First-principles data

At the LDA level, an As atom occupying a Si lattice site (As_Si) (next to 1 Si and 3 Sn) in trigonal SnSi₂ (space group P3̄m1, #164) (sublattice concentration 1/16) (remark: doubtful) shows an energy of substitution of 0.06 eV.
At the PBE+D3(BJ) level, the (110) surface of AlN (space group F-43m) (18.5 Å film) shows an ionisation energy of 5.55 eV. In the lab, AlN (P63mc) shows an ionisation energy of 9.5 eV (air-exposed epitaxial film, unchanged after sputter and anneal, synchrotron ARUPS).
At the HSE06@PBE level, the (100) surface of monoclinic ZnSnO₃ (space group C2/m, #12) (t_film = 12.6 Å) shows an ionisation energy of 7.61 eV.
According to HSE06@PBE, the (100) surface of monoclinic AlNbO4 (space group C2/m) (5.8 Å film) has a calculated band gap of 5.79 eV.
At the GGA-PBE level, a W atom occupying a Na lattice site (W_Na) in cubic NaAg₂ (space group Fd3̄m, #227) (sublattice concentration 1/8) shows a mean density of states in a window of roughly ±0.4 eV centred on EF of 0.499 states/eV per atom.
At the LAK level, a neutral In-on-Al antisite defect (In_Al) (site 2 of 2) in rhombohedral InGaAl₂Se₆ (space group R3, #146) (supercell size: 40 atoms) (remark: doubtful: the average over energy may be far from the value at the Fermi level itself, and can even change the other way) shows a mean density of states in a window of roughly ±0.4 eV centred on EF of 0.004 states/eV per atom.
At the r²SCAN level, a C atom occupying a N lattice site (C_N) (site 2 of 5) in monoclinic Ga₆N₅P (space group Cm, #8) (doped with 20% carbon) shows a cell length a of 17.61 Å, a unit-cell parameter b of 3.175 Å, a length of lattice vector c of 5.476 Å, a mean dopant–neighbour distance over the 4 closest atoms of 1.970 Å and a change in cell volume per atom of 0.959 %.
At the GGA-PBE level, orthorhombic TiRu₂GeO₈ (space group Immm, #71) shows a total magnetic moment per atom of 0.17 Bohr magnetons per atom.
According to GGA-PBE, C substituting for N (3-fold site) in Sr6GaN5 (space group P63/mcm) (1 in 10) has a calculated energy gap between occupied and unoccupied states of 0.325 eV.
At the GGA-PBEsol level, tetragonal YScV₂Si₄S₄ (space group I4mm, #107) shows a mean density of states in a window of roughly ±0.4 eV centred on EF of 0.446 states/eV per atom and a formation energy referenced to the P4mm phases of ScVSi₂S₂ and YVSi₂S₂ of 10.90 meV/atom.
At the GGA-PBE level, the (110) surface of AgO4I (space group I-42m) (14.7 Å film) shows an E_vac − E_CBM of 6.53 eV.
According to rigid-ion Morse (force field), rhombohedral MgZnSiGeO₆ (space group R3, #146) has a volume per atom of 9.5 A^3/atom.
According to GGA-PBE, a neutral C monovacancy (V_C) (site 1 of 4) in monoclinic Si₅C₄Ge (space group Cm, #8) (supercell size: 30 atoms) has a mean outward relaxation of the nearest neighbours around the defect of -0.115 Å and a largest displacement magnitude among host-lattice atoms of 0.340 Å.
According to rev-vdW-DF2, a neutral W-on-Se antisite defect (W_Se) (site 3 of 3) in trigonal WMoSe₃Te (space group P3m1, #156) (24-atom simulation cell, with respect to the elemental phases) has an energy of formation of 5.63 eV.
At the PBE+D3(BJ) level, a 2D form of monoclinic WTeSe (space group Pm, #6) (number of layers: 3) shows a mean NN distance of 2.620 Å, a thickness between the outermost atoms of 17.18 Å and an avg. interlayer spacing of 6.599 Å.
According to r²SCAN, a neutral Si-on-Ge antisite defect (Si_Ge) in monoclinic GeSi₃O₈ (space group P2/m, #10) (48-atom simulation cell, with respect to the elemental phases) has an energy of formation of -3.33 eV.
At the HSE06@PBE level, the (010) surface of monoclinic Sn₂Ge₄Se₃Te₃ (space group Cm, #8) (t_film = 12.5 Å) shows a calculated band gap of 0.83 eV.
According to RPBE, the (112̄0) surface of hexagonal AgRu (space group P6̄m2, #187) (t_film = 4.0 Å) (remark: doubtful: it includes the strain energy of another functional's geometry) has a specific surface energy of 1.28 J/m².
According to GGA-PBEsol, the (0001) surface of hexagonal Nb₃Te₄ (space group P6₃/m, #176) (t_film = 9.0 Å) has a calculated band gap of 0.00 eV. As measured, bulk Nb3Te4 (Nb3Te4 type, P63/m) has a band gap of 0 eV (a metal, no gap).
According to GGA-PBEsol, the (001) surface of Pd2Ga (space group Pnma) (15.6 Å film) has an electron work function of 4.61 eV.
At the MACE-MPA-0 (machine-learned potential) level, rhombohedral La₄Hf₃TiO₁₄ (space group R3̄m, #166) shows a bulk modulus B of 177 GPa.
At the r²SCAN level, a Sn atom occupying a Sb lattice site (Sn_Sb) (next to 2 Al and 2 Ga) in orthorhombic Ga₃AlSb₄ (space group Pmm2, #25) (sublattice concentration 1/16) shows a cell length a of 4.346 Å, a unit-cell parameter b of 8.697 Å, a length of lattice vector c of 6.140 Å, a mean dopant–neighbour distance over the 4 closest atoms of 2.627 Å and a change in cell volume per atom of -0.024 %.
At the GGA-PBEsol level, Sc2AlInSi4O14 (space group C2) shows a calculated band gap of 4.01 eV.
At the Stillinger-Weber (force field) level, triclinic Cd₁₀Hg₂SeSTe₁₀ (space group P1, #1) shows a bulk modulus B of 45 GPa.
According to GGA-PBEsol, a B atom occupying a C lattice site (B_C) (next to 6 Hf) in trigonal HfNbAlC (space group P3̄m1, #164) (sublattice concentration 1/8) has an energy of substitution of 1.48 eV.
According to GGA-PBE, the (0001) surface of rhombohedral Li₅Sn₂ (space group R3̄m, #166) (t_film = 6.6 Å) has a mean density of states in a window of roughly ±0.2 eV centred on EF of 0.424 states/eV per atom.
According to HSE06@PBE, the (010) surface of orthorhombic MgZnO₂ (space group Pmc2₁, #26) (t_film = 11.2 Å) has a calculated band gap of 3.51 eV. Experimentally, MgZnO2 (alloy, P63mc) has a band gap of 4.5 eV (film).
At the PBE+D4 level, the (100) surface of orthorhombic Al₅P₂As₃ (space group Imm2, #44) (t_film = 7.9 Å) shows an ionisation energy of 5.64 eV.
At the HSE06@PBE level, the (010) surface of monoclinic Zn₆SSe₅ (space group Cm, #8) (t_film = 18.1 Å) shows a calculated band gap of 2.52 eV.
According to GGA-PBEsol, the (110) surface of orthorhombic Na₂Se₃ (space group Cmc2₁, #36) (t_film = 11.6 Å) has a calculated direct gap Eg,dir of 0.883 eV.
At the GGA-PBEsol level, monoclinic WMoP₂As₂ (space group Cm, #8) shows a mean density of states in a window of roughly ±0.4 eV centred on EF of 0.223 states/eV per atom.
According to r²SCAN, neutral interstitial B (Bᵢ) in FeSi-type AuBe (Be-rich limit, 32-atom supercell) (remark: doubtful) has an energy of formation of 1.80 eV.